With r2SCAN meta-GGA, we obtain for ZnAg intermetallic (R-3m) a density of states N(E) averaged over approximately EF ± 0.2 eV of 0.266 states/eV per atom, an average vF of 12.71 10⁵ m/s, a free-carrier plasma energy averaged over all directions of 9.087 eV, an intraband plasma energy for polarisation parallel to the basal plane of 8.871 eV, a c-axis Drude plasma frequency of 9.505 eV and a directionally averaged resistivity–mean free path product of 8.509 10⁻¹⁶ Ω m².
Calculations on Sc2Ag3 intermetallic (I4/mmm) (at p = 7.5 GPa) with optB88-vdW yield a calculated Eg of 0.0 eV.
Calculations on the strontium calcium magnesium antimonide Sr2CaMg6Sb6 (P-31m) with DFT (PBEsol) yield a longitudinal acoustic velocity (polycrystalline average) of 4.316 km/s, a transverse sound velocity vt of the polycrystalline aggregate of 2.552 km/s and a ΘD (elastic) of 273.6 K.
Calculations on KCaBN2 (I-4m2) with r2SCAN meta-GGA yield a mean atomic volume of 21 Å³ per atom.
Calculations on AgCuZn2 intermetallic (Pmmn) (lattice fixed to that of PdCuZn2) with r2SCAN meta-GGA yield a density of states N(E) averaged over approximately EF ± 0.4 eV of 0.248 states/eV per atom.
Calculations on HfTeH2 (R3m) with DFT (PBEsol) yield a calculated smallest direct gap of 0.728 eV.
With HISS+SOC, we obtain for Rh2CuSn intermetallic (P4/mmm) a mean atomic volume of 14 Å³ per atom. Measurements on Rh2CuSn (Fm-3m) find a volume of 14.51 Å³/atom (diffraction).
Calculations on Y3Ag2Al intermetallic (P4/mmm) with SCAN+rVV10 yield a density of states N(E) averaged over approximately EF ± 0.4 eV of 0.561 states/eV per atom.
With DFT (PBEsol), we obtain for SrZn4Pd (P-6m2) a bulk elastic modulus of 77 GPa.
With vdW-DF, we obtain for CrMo2Ir6Zn3 intermetallic (Cmmm) (remark: doubtful: it includes the strain energy of another functional's geometry) a ΔHf of -0.3 eV atom⁻¹.
With DFT-LDA, we obtain for the hafnium nickel phosphide HfNi2P2 (P-3m1) (remark: doubtful: the average over energy may be far from the value at the Fermi level itself, and can even change the other way) a density of states N(E) averaged over approximately EF ± 0.2 eV of 0.708 states/eV per atom.
Calculations on chalcopyrite MgSiP2 (I-42d) with r2SCAN meta-GGA (remark: without LO-TO splitting) yield a highest optical phonon frequency at Γ of 481 1/cm.